Simulation summary

Task: estimate the GGA-PBEsol result for Ti2VSi2 (P4/mbm).
Answer: volume 14.2 Å3/atom

Q: What does r2SCAN+rVV10 give for Pb2MoTe2F26 (P-1)?
A: The volume is 15.9 Å3/atom.

Q: What does r²SCAN give for Mo4Mg3N8 (P63/mmc, hexagonal)?
A: The volume is 10.2 Å3/atom.

Experimentally, LiH2ClO (Cmcm) has a volume of 11.26 Å³/atom (173 K, diffraction).
Task: estimate the r2SCAN+rVV10 result for LiCl·H2O (Pmma, orthorhombic).
Answer: volume 11.4 Å3/atom

Q: What does r²SCAN give for Pt8Zr3Sc4 (Pm-3m, cubic)?
A: The volume is 18.9 Å3/atom.

Q: What does GGA-PBEsol give for In4Rh5Na (C2/m, monoclinic)?
A: The volume is 16.1 Å3/atom.

Task: estimate the r2SCANh result for CaSeO3 (P21/c, monoclinic).
Answer: volume 14.1 Å3/atom

Q: What does r2SCAN+rVV10 give for BiAlSe3 (Ama2)?
A: The volume is 29.2 Å3/atom.

Task: estimate the r²SCAN result for Sm4Ni6Si6I (P-4m2).
Answer: volume 18.2 Å3/atom

Measurements on TlAgI2 (I4/mcm) find a volume of 33.30 Å³/atom (diffraction).
Q: What does r2SCAN+rVV10 give for TlAgI2 (I4/mcm)?
A: The volume is 32.9 Å3/atom.

Q: What does r2SCAN+rVV10 give for PdSc2Te2 (I4/mmm)?
A: The volume is 23.9 Å3/atom.

Task: estimate the r²SCAN result for GaInPd10As2 (P4/mmm, tetragonal).
Answer: volume 15.8 Å3/atom

Task: estimate the r²SCAN result for SiTeO5 (C2/c, monoclinic).
Answer: volume 12.4 Å3/atom

Q: What does r²SCAN give for CaPoO3 (Pna21, orthorhombic)?
A: The volume is 15.2 Å3/atom.

Q: What does HSE give for W3Mg3La4O18 (P-3, trigonal)?
A: The volume is 12.9 Å3/atom.

When ZnNa2SiO4 (Pc) is measured, the volume is 12.51 Å³/atom (diffraction).
Task: estimate the r²SCAN result for ZnNa2SiO4 (Pc, monoclinic).
Answer: volume 12.4 Å3/atom

Task: estimate the r2SCANh result for Zn15SrS16 (Pm, monoclinic).
Answer: volume 20.4 Å3/atom

Task: estimate the r²SCAN result for Ta2TiB6 (P6/mmm, hexagonal).
Answer: volume 8.9 Å3/atom

Task: estimate the r²SCAN result for RaGa4O7 (P63/m).
Answer: volume 13.0 Å3/atom

Q: What does r²SCAN give for Ti4Sc3Mn5O16 (Pm, monoclinic)?
A: The volume is 11.7 Å3/atom.

Task: estimate the r²SCAN result for ZrBe4N4 (C2/c, monoclinic).
Answer: volume 8.7 Å3/atom

Q: What does r²SCAN give for PdMgS (F-43m, cubic)?
A: The volume is 17.9 Å3/atom.

Task: estimate the r²SCAN result for ZrCs2Te3O12 (P4332, cubic).
Answer: volume 15.5 Å3/atom

Q: What does r2SCAN+rVV10 give for pyrochlore Sn2Ho2O7?
A: The volume is 12.5 Å3/atom.

In the lab, YCI (C2/m) shows a volume of 24.03 Å³/atom (diffraction).
Task: estimate the rev-vdW-DF2 result for YCI (C2/m, monoclinic).
Answer: volume 24.4 Å3/atom

Q: What does r²SCAN give for Ga2In2Ti7B8 (P-6m2, hexagonal)?
A: The volume is 12.2 Å3/atom.

Q: What does r2SCAN+rVV10 give for Hg4TeSe2S (I-42m)?
A: The volume is 29.4 Å3/atom.

Task: estimate the r²SCAN result for Mn5Co4Au4Sn (Cmmm).
Answer: volume 14.4 Å3/atom

Task: estimate the r2SCAN+rVV10 result for AlGaMg2As2Te2 (Pm, monoclinic).
Answer: volume 27.3 Å3/atom

Task: estimate the r2SCAN+U result for CrMo2O6 (P42/mnm).
Answer: volume 10.9 Å3/atom

Q: What does r²SCAN give for Co8Mn3BaGe3As2 (P4/nmm, tetragonal)?
A: The volume is 14.4 Å3/atom.

Q: What does HSE give for ReNb3AgY11O28 (P1, triclinic)?
A: The volume is 13.2 Å3/atom.